Calculated properties

Q: What does PBEsol give for Sc7Y3 (No. 12) (remark: without LO-TO splitting)?
A: The highest phonon wavenumber at q = 0 (without LO–TO splitting) is 194 cm⁻¹.

Q: What does r2SCAN give for Sc5FeZn4 (P4/mmm) (remark: without LO-TO splitting)?
A: The highest phonon wavenumber at q = 0 (without LO–TO splitting) is 301 cm⁻¹.

Task: estimate the PET-OMat-S (machine-learned potential) result for Ti4C2GeSn (No. 187) (remark: without LO-TO splitting).
Answer: highest phonon wavenumber at q = 0 (without LO–TO splitting) 615 cm⁻¹

Task: estimate the SevenNet-l3i5 (machine-learned potential) result for Nb5Ge (No. 65) (remark: doubtful: it relaxed to a cell whose proportions differ from the given one's by over 8%; without LO-TO splitting).
Answer: highest phonon wavenumber at q = 0 (without LO–TO splitting) 208 cm⁻¹

Q: What does PBEsol give for ScGeTe (No. 129) (remark: without LO-TO splitting)?
A: The highest phonon wavenumber at q = 0 (without LO–TO splitting) is 228 cm⁻¹.

Task: estimate the SevenNet-0 (machine-learned potential) result for NiPt2Fe2Mn (No. 123) (remark: not the ground state; without LO-TO splitting).
Answer: highest phonon wavenumber at q = 0 (without LO–TO splitting) 324 cm⁻¹

Task: estimate the PBEsol result for Sr2AuAl (R3m) (remark: without LO-TO splitting).
Answer: highest phonon wavenumber at q = 0 (without LO–TO splitting) 265 cm⁻¹

Q: What does PBEsol give for Y3Te2S2 (C2/m) (remark: without LO-TO splitting)?
A: The highest phonon wavenumber at q = 0 (without LO–TO splitting) is 282 cm⁻¹.

Task: estimate the PBEsol result for Ag2Ca3 (No. 127) (remark: without LO-TO splitting).
Answer: highest phonon wavenumber at q = 0 (without LO–TO splitting) 189 cm⁻¹

Task: estimate the r2SCAN result for CoCu3Al5 (I-4m2) (remark: doubtful; without LO-TO splitting).
Answer: highest phonon wavenumber at q = 0 (without LO–TO splitting) 349 cm⁻¹

Q: What does PET-OMAD-S (machine-learned potential) give for Na3BrI2 (No. 139) (remark: without LO-TO splitting)?
A: The highest phonon wavenumber at q = 0 (without LO–TO splitting) is 158 cm⁻¹.

Q: What does PBEsol give for PbSnSTe (P21/m) (remark: without LO-TO splitting)?
A: The highest phonon wavenumber at q = 0 (without LO–TO splitting) is 163 cm⁻¹.

Task: estimate the SevenNet-0 (machine-learned potential) result for Zn6AgZr2 (No. 191) (remark: without LO-TO splitting).
Answer: highest phonon wavenumber at q = 0 (without LO–TO splitting) 187 cm⁻¹

Task: estimate the MACE-MPA-0 (machine-learned potential) result for Au6HfMg5 (No. 12) (remark: without LO-TO splitting).
Answer: highest phonon wavenumber at q = 0 (without LO–TO splitting) 237 cm⁻¹

Q: What does PBEsol give for GaNa3I4 (No. 139) (remark: without LO-TO splitting)?
A: The highest phonon wavenumber at q = 0 (without LO–TO splitting) is 130 cm⁻¹.

Task: estimate the PBEsol result for WFe2Al (P4/mmm) (remark: without LO-TO splitting).
Answer: highest phonon wavenumber at q = 0 (without LO–TO splitting) 368 cm⁻¹

Q: What does PBEsol give for Mo3WNb2 (No. 65) (remark: without LO-TO splitting)?
A: The highest phonon wavenumber at q = 0 (without LO–TO splitting) is 266 cm⁻¹.

Task: estimate the PBEsol result for Co7Ta6 mu phase (remark: without LO-TO splitting).
Answer: highest phonon wavenumber at q = 0 (without LO–TO splitting) 344 cm⁻¹

Task: estimate the SevenNet-l3i5 (machine-learned potential) result for Pt4Ni5 (C2/m) (remark: without LO-TO splitting).
Answer: highest phonon wavenumber at q = 0 (without LO–TO splitting) 216 cm⁻¹

Q: What does PBEsol give for Al4Ni2PtRu (No. 99) (remark: without LO-TO splitting)?
A: The highest phonon wavenumber at q = 0 (without LO–TO splitting) is 408 cm⁻¹.

Task: estimate the PBEsol result for Pd2InAl (P4/mmm) (remark: without LO-TO splitting).
Answer: highest phonon wavenumber at q = 0 (without LO–TO splitting) 286 cm⁻¹

Task: estimate the PBEsol result for Nb2CaO6 (No. 12) (remark: without LO-TO splitting).
Answer: highest phonon wavenumber at q = 0 (without LO–TO splitting) 847 cm⁻¹
When Nb2CaO6 (Pbcn) is measured, the highest zone-centre phonon is 904 cm⁻¹ (powder, FT-Raman at room temperature).

Q: What does r2SCAN give for Ni4Pd (No. 139) (remark: without LO-TO splitting)?
A: The highest phonon wavenumber at q = 0 (without LO–TO splitting) is 281 cm⁻¹.

Task: estimate the MACE-MPA-0 (machine-learned potential) result for PtIrSc2 (No. 123) (remark: without LO-TO splitting).
Answer: highest phonon wavenumber at q = 0 (without LO–TO splitting) 282 cm⁻¹